Computed values

Task: estimate the SOGGA11-X result for InAl5As3P3 in P3m1.
Answer: volume 22.6 Å³/atom

Task: estimate the DFT (PBEsol) result for RuCo2NiAl2 in P3m1.
Answer: density of states within about 0.2 eV of the Fermi level 0.860 states/eV per atom, spin polarisation near the Fermi level 6.11 %, largest spin moment on one atom 0.696 μB, magnetocrystalline anisotropy (positive for an easy axis) 0.068 meV/atom, magnetocrystalline anisotropy per volume (positive for an easy axis) 0.932 MJ/m³ and orbital moment of the most magnetic element 0.017 μB

Q: What does BEEF-vdW give for BaZn$_2$Al in Cmcm?
A: The formation energy is -0.21 eV/atom.

Task: estimate the HSE06 hybrid DFT result for Sc$_2$P$_2$Se$_3$Te$_3$ in Pm (P = 4 GPa).
Answer: computed band gap 0.43 eV

Q: What does rev-vdW-DF2 give for MgTi$_4$N$_5$ in Immm (remark: doubtful: it includes the strain energy of another functional's geometry)?
A: The formation energy is -1.80 eV/atom.

Q: What does PET-OMat-S (machine-learned potential) give for La$_2$YBiTe$_2$ in Imm2 (remark: without LO-TO splitting)?
A: The highest zone-center phonon frequency is 147 cm-1.

Q: What does r2SCAN meta-GGA give for KSc$_2$NbO$_6$ in C2/m?
A: The formation energy is -3.21 eV/atom.

Experiment gives unstrained Ca3SiO (Imma) a band gap of 0.87 eV (powder, diffuse reflectance).
Q: What does HSE06 hybrid DFT give for Ca3SiO in Imma (-1.5% biaxial strain in the (010) plane)?
A: The computed smallest direct gap is 0.463 eV.

Task: estimate the optB88-vdW result for W$_2$MoSe$_6$ in P$\bar{6}$m2 (P = 1 GPa) (remark: doubtful).
Answer: mean electron effective mass 0.61 m_e

Q: What does HSEsol give for V$_2$MoGe$_2$ in P4/mbm (under biaxial strain of +1% in the (110) plane)?
A: The computed band gap is 0.00 eV.

Task: estimate the DFT (PBEsol) result for BaHfSb$_2$O$_8$ in P$\bar{3}$m1.
Answer: shear modulus (Hill average) 23.66 GPa, Young's modulus (Hill average) 63.02 GPa, elastic constant C11 119.8 GPa, elastic constant C12 74.46 GPa and elastic constant C13 25.78 GPa

Q: What does SevenNet-l3i5 (machine-learned potential) give for FePt$_2$Ni in P2/m?
A: The shear modulus (Hill average) is 68.69 GPa, the Young's modulus (Hill average) is 188.1 GPa, the Poisson's ratio (Hill average) is 0.369, the longitudinal speed of sound in a polycrystal is 4.679 km/s, the transverse speed of sound in a polycrystal is 2.129 km/s and the elastic Debye temperature is 297.7 K.

Task: estimate the r2SCAN meta-GGA result for ScHfSb in P4/nmm.
Answer: volume 22.9 Å³/atom

In experiments on MnCo2Sn (Fm-3m), the saturation moment per atom is 1.27 μB (saturation magnetisation).
Task: estimate the DFT (PBEsol) result for Heusler MnCo$_2$Sn.
Answer: net magnetic moment 1.25 μB/atom

When CuTi (amorphous) is measured, the Poisson's ratio is 0.36 (293 K).
Task: estimate the r2SCAN meta-GGA result for B2 CuTi in Pm-3m.
Answer: elastic constant C12 121.8 GPa, elastic constant C44 73.87 GPa, largest spin moment on one atom 0.663 μB, Poisson's ratio (Hill average) 0.345, longitudinal speed of sound in a polycrystal 5.613 km/s and transverse speed of sound in a polycrystal 2.729 km/s

Q: What does HSE06 hybrid DFT give for AuAg in I4$_1$/amd (input structure in space group I41/amd)?
A: The computed band gap is 0.00 eV.

Q: What does MS-B86bl give for CoRuAs in F-43m?
A: The formation energy is 0.00 eV/atom.

Task: estimate the PET-OMat-S (machine-learned potential) result for CoNi$_3$ in I4/mmm (constrained to the PtNi$_3$ lattice).
Answer: elastic constant C44 87.61 GPa and Poisson's ratio (Hill average) 0.266

Task: estimate the vdW-DF-cx result for Ag$_2$CdSiS$_3$Te in Cm (under biaxial strain of +2.4% in the (001) plane).
Answer: hole mass (harmonic mean over directions) 0.812 m_e

Task: estimate the MACE-MPA-0 (machine-learned potential) result for BaCuSO in Pmmm (uniaxial strain ∥ [001]: -1.5%).
Answer: volume 20.7 Å³/atom

Q: What does LAK give for LaY$_3$Hf$_4$O$_{14}$ in R$\bar{3}$m ((0001) in-plane biaxial strain of -1.5%, no out-of-plane cell relaxation)?
A: The computed smallest direct gap is 4.370 eV.

Q: What does HSE06 hybrid DFT give for NaInAsH in P63mc?
A: The computed smallest direct gap is 1.652 eV.

In experiments on In2O3 (cubic, Ia-3) at ambient pressure, the band gap is 2.8 eV.
Q: What does DFT (PBEsol) give for In$_2$O$_3$ in C2/m (P = 5 GPa)?
A: The computed smallest direct gap is 0.822 eV.

In experiments on unstrained MoNi3 (Pmmn), the volume is 11.90 Å³/atom (diffraction).
Q: What does PET-OMat-S (machine-learned potential) give for MoNi3 in Pmmn (+2.4% biaxial strain in the (010) plane)?
A: The volume is 12.2 Å³/atom.

Task: estimate the rVV10 result for C$_{16}$H$_{12}$Te$_2$ in P2$_1$/c (remark: doubtful: the cell isn't fully relaxed).
Answer: computed smallest direct gap 1.081 eV

Task: estimate the r2SCAN meta-GGA result for Pd$_2$Pt$_2$Al in I4/mmm (uniaxial strain ∥ [100]: +2%).
Answer: volume 14.8 Å³/atom

Q: What does PET-OMat-S (machine-learned potential) give for In3Ga3Al4P6As4 in Cm?
A: The volume is 23.5 Å³/atom.

Task: estimate the DFT-LDA result for PbCd$_2$Te$_3$ in C2/c (remark: doubtful: it includes the strain energy of another functional's geometry).
Answer: formation energy -0.26 eV/atom

Task: estimate the DFT (PBEsol) result for Ru$_3$Cu$_2$Co$_2$ in C2/m.
Answer: formation energy 0.23 eV/atom

Q: What does PET-MAD-S 1.6 (machine-learned potential) give for HfSi$_5$C$_3$Ge$_3$ in P3m1?
A: The volume is 15.1 Å³/atom.

Q: What does DD-r²SCANH give for CCl$_3$F$_3$Ge in C2/m (uniaxial strain ∥ [100]: +1%)?
A: The computed band gap is 9.31 eV.

Q: What does r²SCAN+D3(BJ) give for C$_5$H$_5$Cl$_3$Ti in P2$_1$/m (P = 0.5 GPa)?
A: The computed band gap is 2.78 eV.